Calculated properties

## Cs-I
MS2 results
lattice constant a: 6.225 Å
expt.: a = 6.13 Å (bcc)

## sulvanite Cu3VS4
PBEsol results
lattice constant a: 5.322 Å
expt.: a = 5.38 Å (H2_4, diffraction)

## tetragonal WOCl4 (I4)
PBEsol results
lattice constant a: 8.822 Å
lattice constant c: 3.883 Å
expt.: a = 8.463, c = 3.989 Å (tetragonal, X-ray powder diffraction)

## szomolnokite (FeSO4·H2O) (C2/c)
LDA results
lattice constant a: 6.659 Å
lattice constant b: 7.758 Å
lattice constant c: 7.388 Å
cell angle β: 117.12 degrees
expt.: a = 7.086, b = 7.55 Å (295 K, synchrotron powder X-ray diffraction, on the paper's own axes)

## sinoite (Si2ON2)
AM05 results
lattice constant a: 8.932 Å
lattice constant b: 5.525 Å
lattice constant c: 4.872 Å
expt.: a = 8.871, b = 5.491, c = 4.85 Å (diffraction, on the paper's own axes)

## triclinic AgBiP2S6 (P-1)
BEEF-vdW results
remark: it relaxed far from the starting structure
lattice constant a: 6.575 Å
lattice constant b: 7.581 Å
lattice constant c: 9.986 Å
cell angle α: 95.08 degrees
cell angle β: 90.12 degrees
cell angle γ: 96.27 degrees
expt.: a = 6.383, b = 7.144, c = 9.537 Å (single crystal, 298 K, single-crystal X-ray diffraction, on the paper's own axes)

## hexagonal La5Ge3 (P63/mcm)
B3LYP results
lattice constant a: 9.116 Å
lattice constant c: 7.114 Å
expt.: a = 8.958, c = 6.795 Å (Mn5Si3 type, x-ray diffraction)

## rhombohedral NiCO3 (R-3c)
r2SCAN+U results
lattice constant a: 4.608 Å
lattice constant c: 14.694 Å
expt.: a = 4.598, c = 14.723 Å (calcite type, 299 K, X-ray diffraction)

## hexagonal EuAuSb (P63/mmc)
r2SCAN+D3 results
lattice constant a: 4.679 Å
lattice constant c: 8.292 Å
expt.: a = 4.669, c = 8.486 Å

## 1T-TiSe2 (P-3m1)
SCAN results
lattice constant a: 3.553 Å
lattice constant c: 6.243 Å
expt.: a = 3.53, c = 6 Å (CdI2 type)

## alpha-CdSO4
BEEF-vdW results
lattice constant a: 6.602 Å
lattice constant b: 4.897 Å
lattice constant c: 4.920 Å
expt.: a = 6.558, b = 4.698, c = 4.719 Å (diffraction, on the paper's own axes)

## TlTaS3 (Pnma)
optB86b-vdW results
lattice constant a: 9.208 Å
lattice constant b: 3.497 Å
lattice constant c: 14.285 Å
expt.: a = 9.228, b = 3.503, c = 14.209 Å (diffraction, on the paper's own axes)

## zircon TbVO4
vdW-DF3-opt2 results
lattice constant a: 7.160 Å
lattice constant c: 6.295 Å
expt.: a = 7.177, c = 6.326 Å (powder)

## NaBO2 (R-3c)
r2SCAN+D4 results
lattice constant a: 11.831 Å
lattice constant c: 6.303 Å
expt.: a = 11.925, c = 6.439 Å (X-ray diffraction)

## cuprostibite (Cu2Sb)
optB86b-vdW results
lattice constant a: 3.998 Å
lattice constant c: 6.127 Å
expt.: a = 3.99, c = 6.09 Å (Cu2Sb type)

## Nd3Te4 (I-43d)
r²SCAN results
lattice constant a: 9.558 Å
expt.: a = 9.43 Å (Th3P4 type)